{"formula": "Ge1 O5 Tl1 V1", "sg": "C2/c, No. 15", "xc": "PBE+U", "E_f [eV atom⁻¹]": -1.93}
{"formula": "HfC", "sg": "P-6m2", "xc": "PBE", "E_f [eV atom⁻¹]": -0.25, "experiment": "HfC (Fm-3m): formation enthalpy = -208 kJ/mol (298 K)"}
{"formula": "Hf8N5", "sg": "P-4m2", "case": "+1.2% uniaxial strain along [001]", "xc": "PET-OMat-S (machine-learned potential)", "average volume per atom [Å3/atom]": 14.4}
{"formula": "ordered LiTa0.5Nb0.5O3", "sg": "R3, No. 146", "case": "strained +2.25% in shear between [11-20] and [0001]", "xc": "PBEsol", "calculated E_gap [eV]": 3.44}
{"formula": "ordered Sn0.25Ge0.25Si0.5O2", "sg": "P3m1, No. 156", "xc": "PBEsol", "calculated direct band gap [eV]": 2.612}
{"formula": "1T-TiSe2", "sg": "P-3m1", "case": "at 4.5 GPa", "xc": "optB88-vdW", "average volume per atom [Å3/atom]": 20.7, "experiment": "TiSe2 (P-3m1) at ambient pressure: volume = 21.60 Å³/atom (diffraction)"}
{"formula": "Cd3 S5 Se1 Zn3", "sg": "P3m1, No. 156", "xc": "PBE", "calculated direct band gap [eV]": 1.204}
{"formula": "HgGeS2", "case": "sheet", "xc": "HSE06", "remark": "doubtful", "CBM depth below vacuum [eV]": 5.55}